Calculated properties

At the r2SCAN+rVV10 level, a random solid solution of Sc2Te0.312Se2.688 (Fddd) shows a volume of 24.4 Å³ per atom.
According to r2SCAN, NpB2C (R-3m) has a volume of 11.4 Å³ per atom.
According to r2SCAN+U, a random solid solution of FeTiO3 (R-3c) has a volume of 10.6 Å³ per atom.
At the r2SCAN level, LiCu2Al (P4/mmm) shows a volume of 12.4 Å³ per atom.
According to r2SCAN+rVV10, Ag2SnTeS2 (Imm2) has a volume of 26.7 Å³ per atom.
According to r2SCAN+rVV10, ZnBrCl (Pmm2) has a volume of 26.0 Å³ per atom.
According to r2SCAN, a random solid solution of Nb3Te0.5Rh0.5 (Pm-3n) has a volume of 17.7 Å³ per atom.
According to r2SCAN, a random solid solution of NbV0.25P0.75O5 (Pnma) has a volume of 14.7 Å³ per atom.
According to r2SCAN, sulvanite Cu3NbSe4 has a volume of 22.7 Å³ per atom.
According to r2SCAN, Zr4CN (I41md) has a volume of 16.6 Å³ per atom.
According to r2SCAN+rVV10, Bi5S7 (C2/m) has a volume of 25.7 Å³ per atom.
At the r2SCAN+rVV10 level, PNF2 (Cmc21) shows a volume of 13.2 Å³ per atom. Measurements on it find a volume of 14.20 Å³/atom (diffraction).